LiOH (P4/nmm), under uniaxial strain of -0.75% in the [100] direction; GW (G0W0@PBE); theoretical band gap: 7.50 eV
cubic TiPbO<sub>3</sub> (Pm-3m), starting from the Pm-3m structure; PBEsol0; theoretical band gap: 3.38 eV
ordered Sn<sub>0.5</sub>Si<sub>0.5</sub>O<sub>2</sub> (P2), ε<sub>biax</sub> = -0.8% in the (100) plane; HSE06; theoretical band gap: 4.01 eV
VCaAsO<sub>6</sub> (Cm), ε<sub>biax</sub> = +1% in the (001) plane; rev-vdW-DF2; theoretical band gap: 2.16 eV
ZnMnO<sub>2</sub> (I4<sub>1</sub>/amd); PW91; theoretical band gap: 0.00 eV
MnCdO<sub>2</sub> (R-3m), ε<sub>biax</sub> = -2.4% in the (0001) plane; PBE; theoretical band gap: 0.00 eV
Pb<sub>5</sub>C<sub>4</sub>Ge (R3m), external pressure of 1.5 GPa; PW91; theoretical band gap: 0.00 eV
ordered Sn<sub>0.25</sub>Ge<sub>0.75</sub>Se<sub>0.5</sub>Te<sub>0.5</sub> (C2/m); PBE; theoretical band gap: 0.00 eV
Hf2Ti2VN5 (R-3m); LAK; theoretical band gap: 0.00 eV
ordered Ga<sub>0.5</sub>Al<sub>1.5</sub>O<sub>3</sub> (R3), under uniaxial strain of +1% in the [11-20] direction; HSE06@PBE; theoretical band gap: 6.53 eV; vs expt.: Ga0.5Al1.5O3 (alloy, R-3c): band gap = 7.88 eV (film, XPS energy-loss onset)
ordered Sn<sub>0.25</sub>Ge<sub>0.25</sub>Si<sub>0.5</sub>O<sub>2</sub> (Pmmm); HSE06@PBE; theoretical band gap: 3.88 eV
InTi<sub>2</sub>N MAX phase, under uniaxial strain of +1.5% in the [0001] direction; r2SCAN; theoretical band gap: 0.00 eV; vs expt.: unstrained InTi2N (Cr2AlC type, P63/mmc): band gap = 0 eV (a metal, no gap)
ordered Ge<sub>1.5</sub>Si<sub>1.5</sub>N<sub>4</sub> (R3), ε<sub>biax</sub> = +1.6% in the (0001) plane; HSE06@PBE; theoretical band gap: 4.27 eV
CdZnSeS (Pmm2), -2% biaxial strain in the (001) plane; PBE0+D4; theoretical band gap: 2.52 eV; vs expt.: Cd0.5Zn0.5S0.5Se0.5 (wurtzite, P63mc): band gap = 2.45 eV (film, 300 K, optical transmission)
PdK<sub>2</sub>C<sub>2</sub> (P-3m1), at the lattice parameters of Rb<sub>2</sub>PdC<sub>2</sub>; r2SCAN; theoretical band gap: 1.44 eV; vs expt.: PdK2C2 (P-3m1): optical gap = 2.55 eV (at the absorption edge's inflection point, at an unstated temperature, by diffuse reflectance, on a powder)
ZrSi<sub>2</sub>N<sub>4</sub> (I-42d); PBE (remark: doubtful); theoretical band gap: 2.80 eV